{"compound": "F6GaLiMn", "space_group": "P-31c, No. 163", "method": "DFT-HSE06", "computed least direct gap [eV]": 5.61}
{"compound": "C32H32Br2N4Pd", "space_group": "P-1, No. 2", "method": "DFT-HSE06", "computed least direct gap [eV]": 3.74, "computed band gap with spin-orbit coupling [eV]": 3.66}
{"compound": "BaGeSr", "space_group": "P4/nmm, No. 129", "method": "DFT-HSE06", "computed least direct gap [eV]": 0.27, "computed band gap with spin-orbit coupling [eV]": 0.22, "computed least direct gap with spin-orbit coupling [eV]": 0.22}
{"compound": "O6PaTaV", "space_group": "P-31c, No. 163", "method": "DFT-HSE06", "computed least direct gap [eV]": 2.57, "computed band gap with spin-orbit coupling [eV]": 2.44}
{"compound": "KNa2TlCl6", "space_group": "R3", "method": "DFT-HSE06", "computed least direct gap [eV]": 3.77, "computed band gap with spin-orbit coupling [eV]": 3.73, "computed least direct gap with spin-orbit coupling [eV]": 3.75}
{"compound": "SmAg(C2O4)(SO4)·2H2O", "space_group": "P21/c", "method": "DFT-HSE06", "remark": "4f levels left out", "computed least direct gap [eV]": 4.30}
{"compound": "K2CaMgSb2", "space_group": "P-4m2", "method": "DFT-HSE06", "computed least direct gap [eV]": 1.98, "computed band gap with spin-orbit coupling [eV]": 1.80, "computed least direct gap with spin-orbit coupling [eV]": 1.80}
{"compound": "Br6CdK2Sn", "space_group": "R3, No. 146", "method": "r2SCAN+rVV10", "computed least direct gap [eV]": 2.59, "computed band gap with spin-orbit coupling [eV]": 2.06}
{"compound": "HfS4Sr2", "space_group": "Pbam, No. 55", "method": "DFT-HSE06", "computed least direct gap [eV]": 2.39, "computed band gap with spin-orbit coupling [eV]": 2.38, "computed least direct gap with spin-orbit coupling [eV]": 2.38}
{"compound": "Ca2ErO6U", "space_group": "R3, No. 146", "method": "DFT-HSE06", "remark": "4f levels left out", "computed least direct gap [eV]": 4.06}
{"compound": "CsNbO6Pu", "space_group": "Imma, No. 74", "method": "DFT-r2SCAN", "computed least direct gap [eV]": 0.51, "computed band gap with spin-orbit coupling [eV]": 0.44}
{"compound": "Fr2H2Po", "space_group": "C2/c, No. 15", "method": "DFT-HSE06", "computed least direct gap [eV]": 2.91, "computed band gap with spin-orbit coupling [eV]": 2.19, "computed least direct gap with spin-orbit coupling [eV]": 2.25}
{"compound": "Br4Cl2TcTl2", "space_group": "C2/m, No. 12", "method": "DFT-HSE06", "computed least direct gap [eV]": 2.52}
{"compound": "α-N", "space_group": "Pa-3", "method": "DFT-HSE06", "computed least direct gap [eV]": 9.68, "computed band gap with spin-orbit coupling [eV]": 9.65, "experiment": "N2 (Pa-3): optical gap = 8.5 eV (film, 6 K, VUV absorption)"}
{"compound": "Ra2US4", "space_group": "Pbam", "method": "DFT-HSE06", "computed least direct gap [eV]": 2.60}
{"compound": "CaLa2MoO6", "space_group": "P21/c", "method": "DFT-HSE06", "computed least direct gap [eV]": 1.91}
{"compound": "Mg2Rb3Se6U", "space_group": "C2/m, No. 12", "method": "DFT-HSE06", "computed least direct gap [eV]": 2.32}
{"compound": "CuIO6Tl", "space_group": "P312, No. 149", "method": "DFT-HSE06", "computed least direct gap [eV]": 0.54}
{"compound": "C15H13ClN4O4", "space_group": "P-1", "method": "DFT-HSE06", "computed least direct gap [eV]": 3.70, "computed band gap with spin-orbit coupling [eV]": 3.64}
{"compound": "AgMoO3F", "space_group": "P21/m", "method": "DFT-HSE06", "computed least direct gap [eV]": 3.14, "computed band gap with spin-orbit coupling [eV]": 3.08}
{"compound": "Cs2Po2Pt", "space_group": "Immm, No. 71", "method": "DFT-HSE06", "computed least direct gap [eV]": 1.97, "computed band gap with spin-orbit coupling [eV]": 0.69, "computed least direct gap with spin-orbit coupling [eV]": 1.50}
{"compound": "C16H17F3N2O2", "space_group": "P-1, No. 2", "method": "DFT-HSE06", "computed least direct gap [eV]": 3.38, "computed band gap with spin-orbit coupling [eV]": 3.36}
{"compound": "HfNBr", "space_group": "Pmmn", "method": "DFT-HSE06", "computed least direct gap [eV]": 3.23, "computed band gap with spin-orbit coupling [eV]": 3.25, "computed least direct gap with spin-orbit coupling [eV]": 3.25}
{"compound": "BaWO4", "space_group": "Cmcm", "method": "DFT-HSE06", "computed least direct gap [eV]": 3.54, "computed band gap with spin-orbit coupling [eV]": 3.43, "computed least direct gap with spin-orbit coupling [eV]": 3.48}
{"compound": "O9Ti3Y2", "space_group": "Pnma, No. 62", "method": "DFT-HSE06", "computed least direct gap [eV]": 3.91, "computed band gap with spin-orbit coupling [eV]": 3.88}
{"compound": "AcBr2HO", "space_group": "P21/m, No. 11", "method": "DFT-HSE06", "computed least direct gap [eV]": 5.68, "computed band gap with spin-orbit coupling [eV]": 5.12, "computed least direct gap with spin-orbit coupling [eV]": 5.59}
{"compound": "BiCoMgO5", "space_group": "P21/c, No. 14", "method": "r2SCAN+U", "computed least direct gap [eV]": 1.31, "computed band gap with spin-orbit coupling [eV]": 1.21}
{"compound": "H4Rb2Sn", "space_group": "P21/m, No. 11", "method": "DFT-HSE06", "computed least direct gap [eV]": 2.79, "computed band gap with spin-orbit coupling [eV]": 2.78, "computed least direct gap with spin-orbit coupling [eV]": 2.78}
{"compound": "AgBr6K2Ni", "space_group": "I4/m, No. 87", "method": "DFT-HSE06", "computed least direct gap [eV]": 0.52}
{"compound": "ScPaTe4", "space_group": "C2/m", "method": "DFT-HSE06", "computed least direct gap [eV]": 1.48, "computed band gap with spin-orbit coupling [eV]": 1.23, "computed least direct gap with spin-orbit coupling [eV]": 1.34}
{"compound": "DyK3Pm2S6", "space_group": "C2/m, No. 12", "method": "r2SCAN+rVV10", "remark": "4f levels left out", "computed least direct gap [eV]": 2.90}
{"compound": "C30H30CoN4O10", "space_group": "P-1", "method": "r2SCAN+rVV10", "computed least direct gap [eV]": 1.36}